First-principles data

1. high quartz (O2Si), at 4 GPa: DFT-r2SCAN (remark: doubtful) harmonic mean of the directional hole effective masses 3.000 mₑ
2. O3Sc2 (space group C2/m), -1.2% uniaxial strain along [001]: DFT-PBEsol harmonic mean of the directional hole effective masses 2.561 mₑ, energy difference ΔE with respect to the unstrained lattice 1.211 meV/atom, uniaxial stress (+ tensile, − compressive) -2.425 GPa
3. FeLiO8S2 (space group C2/m): DFT-PBEsol harmonic mean of the directional hole effective masses 1.723 mₑ, maximum atom-resolved spin moment 3.791 μ_B; vs measured: FeLiO8S2 (P21/c): ordered moment = 4.33 μB (for Fe, 1.85 K, neutron powder diffraction)
4. BN (space group Fmm2), -2.4% uniaxial strain along [100]: rev-vdW-DF2 harmonic mean of the directional hole effective masses 0.911 mₑ, energy difference ΔE with respect to the unstrained lattice 14.10 meV/atom, uniaxial stress (+ tensile, − compressive) -21.08 GPa
5. ordered Mg0.25Cd0.25Zn0.5O (space group Pm), +1% uniaxial strain along [001]: DFT (LDA) harmonic mean of the directional hole effective masses 0.533 mₑ, energy difference ΔE with respect to the unstrained lattice 0.385 meV/atom, uniaxial stress (+ tensile, − compressive) 1.039 GPa
6. InN2Y (space group R-3m): DFT-PBE harmonic mean of the directional hole effective masses 0.651 mₑ, polycrystalline shear modulus in the Voigt-Reuss-Hill approximation 77.33 GPa, Hill Young's modulus EH 199.0 GPa, C11 302.3 GPa, C12 97.69 GPa
7. KCu2VSe4 (space group Ama2): DFT-PBE harmonic mean of the directional hole effective masses 0.886 mₑ
8. ordered W0.75Mo0.25SeTe (space group Pmm2), +2% uniaxial strain along [001]: PBE+D3(BJ) harmonic mean of the directional hole effective masses 1.135 mₑ, energy difference ΔE with respect to the unstrained lattice 3.895 meV/atom, uniaxial stress (+ tensile, − compressive) 2.822 GPa
9. In3AlN4 (space group Pm): DFT-r2SCAN harmonic mean of the directional hole effective masses 0.276 mₑ
10. PbSi9 (space group I-4): GFN1-xTB (tight binding) (remark: doubtful: the gap is so narrow that the bands may be inverted) harmonic mean of the directional hole effective masses 0.289 mₑ
11. GaAlSb2 (space group Cm), +2.4% uniaxial strain along [100]: DFT-PBEsol harmonic mean of the directional hole effective masses 0.088 mₑ, energy difference ΔE with respect to the unstrained lattice 4.453 meV/atom, uniaxial stress (+ tensile, − compressive) 2.090 GPa
12. ordered AlP0.75As0.25 (space group Cm): DFT-PBE harmonic mean of the directional hole effective masses 0.318 mₑ